- Sr2Pd4CuGe3 (P-4m2): r2SCAN density of states within about 0.4 eV of the Fermi level 0.503 states/eV per atom
- orthorhombic BaCuLaS<sub>2</sub>Se (#63), Cl<sub>Se</sub>, 1 in 6: PET-OMat-S (machine-learned potential) substitution energy -0.25 eV
- PtNiCoSi3 (Pm, monoclinic): WC (remark: doubtful: it includes the strain energy of another functional's geometry) energy of mixing from CoNi2Si3 and CoPt2Si3 in the P21/m structure 9.909 meV/atom
- beta-P<sub>2</sub>Zn (#14): PBEsol+D3(BJ) computed widest gap near the Fermi level 0.729 eV, computed gap between filled and empty levels 0.729 eV [lab value: band gap 1.6 eV (beta, monoclinic, exciton optical spectroscopy)]
- Ca2MgAu3Al4 (C222), Ga substituting for Al (site 1 of 3), 1 in 12: r2SCAN+SOC density of states within about 0.4 eV of the Fermi level 0.457 states/eV per atom
- tetragonal AgAuZr<sub>2</sub> (#99), (110) surface, 9.8 Å film: BEEF-vdW work function 4.31 eV
- Cd4Zn3S7 (Imm2), As substituting for S (site 4 of 7), 1 in 14: GAM computed widest gap near the Fermi level 1.215 eV, computed gap between filled and empty levels 0.000 eV
- GeSeTe (P3m1), sheet, 3 layers: rev-vdW-DF2 density of states within about 0.2 eV of the Fermi level 0.718 states/eV per atom